CuAu-ordered Ga2AsP (P-4m2), -1.5% biaxial strain in the (001) plane by GFN1-xTB (tight binding) -> mean atomic volume 22.8 Å^3/atom
PbAl2ZrO6 (R32) by SCAN -> mean atomic volume 10.3 Å^3/atom
CdZnAl4O8 (F-43m) by WC -> mean atomic volume 10.1 Å^3/atom
Cu3N (Pm-3m), -2.4% uniaxial strain along [001] by GGA-PBEsol -> mean atomic volume 13.4 Å^3/atom [measured: unstrained Cu3N (Pm-3m): volume = 13.87 Å³/atom (diffraction)]